Calculated properties

| compound | symmetry | system | theory | remark | result | experimental value |
|---|---|---|---|---|---|---|
| Mn2OSe | P-4m2 | (001) biaxial strain, ε = +2% | PBEsol | - | average volume per atom 16 Å3/atom | - |
| YPd3N2I2 | Cc | - | PBEsol | - | average volume per atom 22 Å3/atom | - |
| ordered BaZr0.5Hf0.5O3 | P4/mmm | - | SevenNet-0+D3(BJ) (machine-learned potential) | - | average volume per atom 15 Å3/atom | - |
| CaTi4S8 | R-3m | -1% uniaxial deformation along [11-20] | PBE | - | average Poisson strain 0.242 % | - |
| HfTi2Nb2N5 | R-3m | +2.4% uniaxial deformation along [11-20] | PBEsol | - | average volume per atom 10 Å3/atom | - |
| MnFePtNi | Cmmm | - | PET-OMat-S (machine-learned potential) | - | lowest zone-center optical phonon frequency (negative if imaginary) 75.41 cm^-1 | - |
| Sb2SeTe2 | - | 2D sheet | PBE | - | electron affinity (EA) 4.4 eV | - |
| Pb3ZrTi2O9 | Pm | -1% uniaxial deformation along [010] | PBEsol | - | cell parameter a 5.832 Å; b-axis lattice constant 3.920 Å; lattice parameter c 8.959 Å; ρ_calc 7.974 g/cc; average distance from each atom to its closest neighbor 2.015 Å; d_min(Zr–first shell) 1.959 Å | - |
| Na2Ba2H3F3 | P-4m2 | at 3 GPa | PBEsol+D3(BJ) | - | effective mass of electrons 0.92 m_0 | - |
| layered Li2MnO3 | C2/m | -1.5% uniaxial deformation along [100] | MACE-MPA-0 (machine-learned potential) | not the ground state | energy relative to the unstrained structure 1.488 meV/atom; uniaxial stress (tension positive) -3.680 GPa | - |
| strontium disilicide | P-3m1 | - | PET-OMat-S (machine-learned potential) | without LO-TO splitting | highest-frequency Γ mode without LO–TO splitting 412 cm^-1 | - |
| ordered W0.5Mo0.5O3 | P4mm | - | rSCAN | - | calculated minimum direct band gap 0.337 eV | - |
| ZrN | P63/mmc | -1% uniaxial strain along [0001] | SevenNet-0 (machine-learned potential) | - | average volume per atom 13 Å3/atom | unstrained ZrN (Fm-3m): volume = 11.99 Å³/atom (diffraction) |
| RuNbO4 | Cmmm | +0.75% [001]/[010] shear strain | r2SCAN | - | electronic density of states near the Fermi level (within about 0.2 eV) 0.363 states/eV per atom; spin polarisation in the vicinity of the Fermi level -68.50 %; largest single-site spin moment (m_max) 0.988 μ_B | - |
| SiC | P63/mmc | - | GFN1-xTB (tight binding) | without LO-TO splitting | highest-frequency Γ mode without LO–TO splitting 889 cm^-1 | SiC (3-layer polytype, F-43m): highest zone-centre phonon = 795 cm⁻¹ (Raman) |
| AgZn | Pm-3m | same cell size and shape as CuZn | LDA | - | bulk modulus B 383 GPa | - |
| ordered ScIn0.5Ga0.5O3 | P-3m1 | (0001) biaxial strain, ε = -1.6% | PBEsol | - | calculated minimum direct band gap 2.434 eV | - |
| Fe7Pt8Ni | Cmmm | (001) biaxial strain, ε = -2% | MACE-MPA-0 (machine-learned potential) | - | energy relative to the unstrained structure 12.57 meV/atom; ⟨σ∥⟩ (tension positive) -7.268 GPa | - |
| W3ReS8 | Pmm2 | +2.4% uniaxial strain along [001] | LDA | - | electronic density of states near the Fermi level (within about 0.4 eV) 0.217 states/eV per atom | - |
| HfTiS4 | P-3m1 | +1.2% uniaxial strain along [0001] | r2SCAN+rVV10 | - | average volume per atom 21 Å3/atom | - |
| Y2InN3 | P-3m1 | -1% uniaxial strain along [0001] | LDA | - | average Poisson strain 0.229 % | - |
| TlInS3 | R3m | - | PBE+D3(BJ) | - | ρ_calc 6.174 g/cc; average distance from each atom to its closest neighbor 2.612 Å; cell parameter a 3.870 Å; lattice parameter c 25.84 Å; average distance from the S site to the atoms in its nearest-neighbour shell 2.711 Å | - |
| ordered Mg0.25Cd0.75S0.5Se0.5 | P3m1 | - | PBE | - | effective mass of electrons 0.12 m_0 | - |
| ordered Sn0.125Ge0.875 | Cm | (001) biaxial strain, ε = -1% | PBEsol | - | longest Sn bond length in the first coordination shell 2.614 Å; perpendicular strain ε⊥ along the (001) normal 0.696 % | - |
| BaCaTi2O6 | P4/mmm | - | r2SCAN | - | calculated band gap 2.3 eV | - |
| Sr2Tl2NP | Pmmm | - | PET-OMat-S (machine-learned potential) | - | E_form -0.1 eV/atom | - |
| LiSbF4 | R-3m | - | PBE | - | stiffness matrix element C33 50.83 GPa; stiffness matrix element C44 27.25 GPa; Hill-averaged Poisson ratio 0.372; speed of sound (longitudinal, polycrystalline) 4.067 km/s; polycrystalline shear wave velocity 1.836 km/s; ΘD (elastic) 258.8 K | - |
| LiNaO | I4/mmm | - | MACE-MPA-0+D3(BJ) (machine-learned potential) | - | average volume per atom 14 Å3/atom | - |
| Ho8FeGa3 | P63mc | - | PBE | - | average volume per atom 25 Å3/atom | - |
| BaNi2AsSb | I4mm | +1.5% uniaxial deformation along [001] | PBEsol | - | cell parameter a 4.249 Å; lattice parameter c 11.66 Å; ρ_calc 7.121 g/cc; average distance from each atom to its closest neighbor 2.594 Å; d_min(Ni–first shell) 2.342 Å; longest Ni bond length in the first coordination shell 2.498 Å | - |
| tetragonal Ruddlesden-Popper Sr3Hf2O7 | - | +2.4% uniaxial deformation along [110] | CHGNet 0.3.0 (machine-learned potential) | - | average volume per atom 15 Å3/atom | - |
| Mg4SnSiO8 | P3m1 | - | PBEsol | - | calculated minimum direct band gap 2.928 eV | - |